| Formula | Space group | System | Functional | Result | expt. |
|---|---|---|---|---|---|
| AgInP2Se6 | P-31c, No. 163 | Au atom occupying an Ag lattice site, 1-in-4 replacement | r2SCAN+D3(BJ) | lattice constant a 6.486 angstrom; lattice constant c 13.41 angstrom; relative change in volume per atom 0.237 % | - |
| FeMnO7Sr3 | I4mm, No. 107 | - | r²SCAN | lattice constant a 3.827 angstrom; lattice constant c 19.95 angstrom | - |
| Co3Ga2Ge | Cmmm, No. 65 | Al atom occupying a Ge lattice site, 1-in-4 replacement | GGA-PBEsol | lattice constant a 4.028 angstrom; b 12.09 angstrom; lattice constant c 2.838 angstrom; mean dopant–neighbour distance over the 8 closest atoms 2.486 angstrom; relative change in volume per atom -0.613 % | - |
| Ti10FeSb5 | C2 | - | r²SCAN | lattice constant a 11.70 angstrom; b 10.46 angstrom; lattice constant c 5.237 angstrom | - |
| Mo3S6Se4W2 | Cm, No. 8 | - | r2SCAN+D3(BJ) | lattice constant a 15.79 angstrom; b 3.223 angstrom; lattice constant c 11.21 angstrom; crystallographic density Dx 6.781 g/cm3; avg. NN distance rNN 2.431 angstrom; β (conventional cell) 92.08 deg | - |
| TiSnTaSe6 | P3m1 | - | r2SCAN+D3(BJ) | lattice constant a 3.625 angstrom; lattice constant c 18.50 angstrom | - |
| NaLi2InF6 | R3 | Mg substituting for Li (site 1 of 2), 1 in 8 | r²SCAN | lattice constant a 5.329 angstrom; lattice constant c 14.12 angstrom; mean dopant–neighbour distance over the 3 closest atoms 1.944 angstrom; relative change in volume per atom -0.009 % | - |
| HgTe | F-43m, No. 216 | - | r²SCAN | lattice constant a 6.576 angstrom | a = 6.462 Å |
| TaPt9Cu2 | P4/mmm | Nb substituting for Ta, 1 in 4 | r²SCAN | lattice constant a 3.913 angstrom; lattice constant c 11.62 angstrom; mean dopant–neighbour distance over the 12 closest atoms 2.768 angstrom; relative change in volume per atom 0.005 % | - |
| B2 RuV | Pm-3m, No. 221 | Cu atom occupying a vanadium lattice site, 6.25% Cu substitution | r²SCAN | lattice constant a 2.983 angstrom; mean dopant–neighbour distance over the 8 closest atoms 2.626 angstrom; relative change in volume per atom -0.357 % | - |
| Mg3Nb6O11 | P-3m1, No. 164 | - | r²SCAN | lattice constant a 6.049 angstrom; lattice constant c 7.466 angstrom | a = 6.042, c = 7.466 Å (single crystal, single-crystal X-ray diffraction) |
| CrHf2Si2 | P4/mbm, No. 127 | Ti atom occupying a Cr lattice site, 1-in-6 replacement | r²SCAN | lattice constant a 6.513 angstrom; lattice constant c 3.796 angstrom; mean dopant–neighbour distance over the 4 closest atoms 2.591 angstrom; relative change in volume per atom 1.264 % | - |